## HfNb2VC4 (R3m), +1% biaxial strain in the (0001) plane, other dimensions held
DFT-PBE results
average nearest-neighbor distance: 2.220 Å
shortest center-to-vertex distance in the Nb coordination polyhedron: 2.237 Å
longest Nb–X distance (X = first-shell neighbor): 2.258 Å

## FeSi-type PtAl
DFT-PBE results
cell volume per atom: 14.9 Å³ per atom

## CdF2 (No. 62), in the unit cell of CaF2
DFT-PBE results
average nearest-neighbor distance: 2.312 Å
mean Cd-site bond distance (CN = 7): 2.354 Å

## PbMg3S4 (No. 160), at a pressure of 1 GPa
MACE-MPA-0 (machine-learned potential) results
cell volume per atom: 25.5 Å³ per atom

## rock-salt TaC (No. 225)
DFT-PBE results
remark: without LO-TO splitting
highest phonon wavenumber at q = 0 (without LO–TO splitting): 538 cm-1

## SrPbTiSnO6 (P4mm)
DFT-PBE results
remark: doubtful: it includes the strain energy of another functional's geometry
formation energy: -2.21 eV atom⁻¹

## 2H-SiC
PW91 results
cell volume per atom: 10.7 Å³ per atom
experiment: volume 10.34 Å³/atom (diffraction)

## ordered Sn0.5Ge0.5S, 2D sheet, uniaxial strain of -1.5% in the sheet plane, transverse to the shortest primitive vector
rev-vdW-DF2 results
in-plane strain perpendicular to the loading direction: 0.673 %

## B4SbP3 (No. 215)
GFN1-xTB (tight binding) results
compression modulus: 149 GPa

## α-cristobalite SiO2 (P43212)
DFT-PBE results
calculated Eg^dir: 5.459 eV
experiment: SiO2 (P42/mnm): optical gap 8.75 eV (single crystal, 290 K, optical absorption threshold)

## PbSnS2 (No. 166)
DFT-HSE06 results
remark: doubtful: the step to a band edge, which was taken from another method's bands, may not hold here
calculated band-gap energy: 0.00 eV
experiment: PbSnS2 (Pnma): optical gap 1.05 eV

## Fe6Co5Ni (No. 47)
EAM (force field) results
VRH shear modulus G: 63.65 GPa
E_VRH: 170.5 GPa
Poisson's ratio νH in the Hill approximation: 0.340
longitudinal sound speed in the polycrystalline material: 5.599 km/s
transverse acoustic velocity vT in polycrystalline form: 2.760 km/s
Debye temperature ΘD from the average sound velocity: 409.9 K

## ordered GaP0.25As0.5Sb0.25 (No. 6)
PET-MAD-S 1.6 (machine-learned potential) results
compression modulus: 62 GPa

## ordered Sn0.5Si0.5O2 (No. 65)
DFT-PBEsol results
calculated density: 5.862 g cm⁻³
average nearest-neighbor distance: 1.839 Å
length of lattice vector a: 6.276 Å
b lattice parameter: 6.437 Å
unit-cell parameter c: 2.956 Å
mean Sn-site bond distance (CN = 6): 2.040 Å

## HfN (No. 194)
PET-OMAD-S (machine-learned potential) results
cell volume per atom: 11.3 Å³ per atom
experiment: HfN (Fm-3m): volume 11.53 Å³/atom (diffraction)

## Sc2InN3 (No. 71), under uniaxial strain of -3.6% in the [100] direction
DFT-PBE results
longest In–X distance (X = first-shell neighbor): 2.319 Å
average transverse strain: 0.802 %

## GaAl2NAs2 (No. 156)
DFT-PBE results
cell volume per atom: 19.0 Å³ per atom

## Ge7Si (P3m1)
HSE06@PBE results
calculated band-gap energy: 0.64 eV

## ordered W0.75Mo0.25S0.5Se1.5 (No. 156)
HSE06@PBE results
calculated band-gap energy: 1.07 eV

## NaCl-type YSe, at a pressure of 2 GPa
PET-OMAD-S (machine-learned potential) results
cell volume per atom: 22.4 Å³ per atom
experiment: YSe (Fm-3m) at ambient pressure: volume 23.19 Å³/atom (diffraction)

## sinoite (Si2N2O)
DFT (LDA) results
calculated band-gap energy: 5.94 eV

## HfNb2TiO8 (Cmm2), +3% biaxial strain in the (010) plane
DFT (LDA) results
remark: doubtful: the average over energy may be far from the value at the Fermi level itself, and can even change the other way
DOS near EF (about ±0.4 eV): 0.568 states/eV per atom

## GeSi2O6 (No. 21), under uniaxial strain of -0.75% in the [001] direction
PBE+D3(BJ) results
calculated Eg^dir: 4.513 eV

## Ba2PbTiO6 (No. 225)
DFT-r2SCAN results
cell volume per atom: 14.2 Å³ per atom